DFT results

| Crystal | Space group | System | Functional | Remark | Result | experiment |
|---|---|---|---|---|---|---|
| skippenite (Bi2Se2Te) | - | +1.6% uniaxial strain along [11-20] | PET-MAD-S 1.6+D3(BJ) (machine-learned potential) | - | cell volume per atom 30.8 Å³ per atom | unstrained Bi2Se2Te (R-3m): volume = 29.43 Å³/atom (diffraction) |
| MoSSe | - | freestanding sheet | GGA-PBE | - | ionization potential 5.56 eV | - |
| cubic WS2 (tungsten disulfide) | Pa-3 | at 3 GPa | rev-vdW-DF2 | - | ρ_calc 8.183 g/cc; avg. NN distance rNN 2.407 angstrom; shortest distance between tungsten and a neighbouring atom 2.407 angstrom | WS2 (C7, P63/mmc) at ambient pressure: density = 7.5 g/cm³ |
| hexagonal Mo3TaS8 | P-6m2 | - | GFN1-xTB (tight binding) | doubtful: it relaxed to a cell whose proportions differ from the given one's by over 8% | K0 56 GPa | - |
| rhombohedral LuAgPF | R3m | - | LDA (VWN) | - | calculated bandgap energy 0.33 eV | - |
| triclinic Be4I5Br3 | P1 | -1% biaxial strain in the (001) plane | PBE+D3(BJ) | - | calculated minimum direct energy gap 4.319 eV | - |
| trigonal MgCd2ZnO4 | P3m1 | - | GGA-PBEsol | - | hole effective mass (harmonic mean over directions) 0.276 mₑ; modulus of rigidity (Hill average) 26.55 GPa; Hill-averaged Young's modulus 73.82 GPa; C11 141.2 GPa; C12 87.63 GPa | - |
| 1T-chromium diselenide | - | - | r²SCAN | - | net spin moment 0.77 μB/atom | - |